Simulation summary

In experiments on Fe2TiO4 (Fd-3m), the volume is 11.14 Å³/atom (diffraction).
Task: estimate the HSE result for iron orthotitanate (C2/m).
Answer: atomic volume 11.0 A^3/atom

Task: estimate the r²SCAN result for C$_2$Zr$_7$ (R3m).
Answer: energy relative to competing phases 23 meV atom⁻¹ and total density of states (TDOS) at E$_F$ 0.46 per eV per atom

Q: What does r²SCAN give for iron(III) selenide (R$\bar{3}$c)?
A: The D$_{calc}$ is 5.81 g cm⁻³ and the cohesive energy of the solid is 3.69 eV per atom.

Task: estimate the r²SCANh result for O$_7$Ta$_2$Ti (C2/m).
Answer: ΔH$_f$ -3.15 eV per atom

Task: estimate the r²SCAN result for YCo (P63/mmc).
Answer: bulk modulus K 76 GPa

Task: estimate the r²SCAN+U result for Fe$_{11}$O$_{20}$Ti$_4$ (C2/c).
Answer: ΔH$_f$ -2.12 eV per atom

Task: estimate the r²SCAN result for AlMo4N8 (P-1) (no spin).
Answer: atomic volume 12.8 A^3/atom

Q: What does r²SCAN give for N$_{24}$Si$_{17}$V (Pm)?
A: The atomic volume is 10.5 A^3/atom.

Task: estimate the r²SCAN+U result for Fe$_3$O$_{14}$P$_4$Zn (P2$_1$/c) (remark: not an altermagnet, but too close in energy to one to be ranked).
Answer: current spin polarization along the optimal direction 0.00 %, largest altermagnetic splitting between spin-up and spin-down bands 0.00 eV and mean altermagnetic band splitting 0.000 eV

Task: estimate the r²SCAN result for FMg$_2$N (P$\bar{3}$m1).
Answer: calculated smallest valence-to-conduction band separation at the same k-point 2.71 eV

Q: What does r²SCAN give for AgOPt$_3$ (Pm)?
A: The atomic volume is 14.7 A^3/atom.

Q: What does r²SCAN give for ordered K$_{0.5}$Na$_{0.5}$MoO$_3$ (P4/mmm)?
A: The elastic shear modulus is 118 GPa and the Young's modulus is 298 GPa.

Task: estimate the GGA-PBEsol result for CaCoN (P4$_2$/mmc).
Answer: total magnetic moment per atom 0.00 μ_B/atom

Q: What does r²SCAN give for Cr2Mn3H5 (P-3m1)?
A: The bulk modulus K is 120 GPa.

Q: What does HSE give for Cu$_2$LaO$_4$ (C2/c) (remark: the magnetic order is undecided)?
A: The maximum local magnetic moment is 0.71 μB, the μ_0M_s is 0.00 T and the energy of the lowest non-ferromagnetic order relative to the ferromagnetic state is -1 meV per magnetic atom.

Task: estimate the r²SCAN+U result for MnO$_5$RhZr (Cc).
Answer: D$_{calc}$ 6.00 g cm⁻³ and energy relative to competing phases 85 meV atom⁻¹

Task: estimate the r²SCAN result for Fe5Si2S (I4/mmm).
Answer: ΔH$_f$ -0.21 eV per atom

Task: estimate the r²SCAN result for Fe$_2$Li$_5$N$_4$ (I222).
Answer: elastic shear modulus 68 GPa and Young's modulus 164 GPa

Task: estimate the r²SCAN result for AlFe$_5$H$_4$ (P$\bar{3}$m1).
Answer: atomic volume 8.0 A^3/atom

Q: What does a photovoltaic cell's simulation (drift-diffusion, with HSE06's gap and AMSET on r²SCAN's bands) give for ordered In$_{0.25}$Ga$_{0.75}$N (Cm)?
A: The power conversion efficiency under 520 nm laser illumination is 64.6 %, the fill factor (FF) under a 520 nm laser is 87 %, the short-circuit responsivity under a 520 nm laser is 410 mA/W and the Voc (520 nm laser) is 1.81 V.

Experiment gives Nb3Si (P42/n) a superconducting temperature of 0.29 K (Ti3P type).
Q: What does anisotropic Eliashberg theory in PBEsol give for Ti3P-type Nb$_3$Si?
A: The superconducting critical temperature T$_c$ (anisotropic Migdal–Eliashberg) is 0.3 K.

Q: What does r²SCAN give for Sc2NiZn16 (R3m)?
A: The atomic volume is 14.7 A^3/atom.

Task: estimate the r²SCAN+rVV10 result for GeTa$_2$Te$_4$ (P2$_1$/c) (without spin polarization).
Answer: D$_{calc}$ 8.50 g cm⁻³, cohesive energy of the solid 4.82 eV per atom and total density of states (TDOS) at E$_F$ 0.029 per eV per atom

Q: What does r²SCAN give for ordered Mg$_{0.75}$Hg$_{0.25}$O (Pmn2$_1$)?
A: The bulk modulus K is 117 GPa.